compound & symmetry & system & functional & remark & electron affinity (EA) [eV] & expt. \\
\hline
In2BP3(100) surface & I-4m2 & 3.7 Å thick layer & GGA-PBEsol & - & 4.1 & - \\
In5GaSe3S3 & Cm & atomically thin sheet, number of layers: 1 & HSE06+D3 & - & 4.1 & - \\
VNICl3 & P-1 & atomically thin sheet, number of layers: 1 & HSE06+D3 & - & 4.8 & - \\
SrSn2Te3(100) surface & Immm & 9.1 Å thick layer & BEEF-vdW & - & 3.4 & - \\
W2Mo3S9Se & Cm & sheet, 2 layers & TASK & doubtful & 3.9 & - \\
neptunium(III) iodide & Cmcm & atomically thin sheet, number of layers: 1 & r2SCAN+D3(BJ) & - & 4.1 & - \\
strontium titanium trioxide(010) surface & P2_1/m & 3.8 Å thick layer & HSE12s & - & 1.2 & SrTiO3 (perovskite, Pm-3m): electron affinity 4.1 eV (single crystal) \\
BaSrCrO4(010) surface & P2_1/m & 5.8 Å thick layer & GGA-PBEsol & - & 2.4 & - \\
HgZnS2(010) surface & Pmn2_1 & 8.0 Å thick layer & GGA-PBEsol & - & 4.4 & - \\
K2HgGeSe4(100) surface & I-42m & 15.9 Å thick layer & HISS & - & 3.5 & - \\
HfZrS3Te & Pm & atomically thin sheet, 2-layer & TM & doubtful & 4.9 & - \\
hexagonal YH3O3(0001) surface & - & 7.0 Å thick layer & GGA-PBEsol & - & 1.5 & - \\
Na2CdSiSe4(001) surface & I-42m & 9.9 Å thick layer & HSE & - & 5.4 & - \\
BaMoO4 & P21/m & (001) surface, 14.9 Å film & r²SCAN & - & 1.6 & - \\
Hg2SeTe(100) surface & Pmn2_1 & 13.4 Å thick layer & LAK & - & 4.6 & - \\
La2OS2 & - & (010)-oriented film, thickness: approx. 8 Å, indexing: ordered cell, substitution: Se for outermost S & PBEsol+D3(BJ) & - & 3.2 & - \\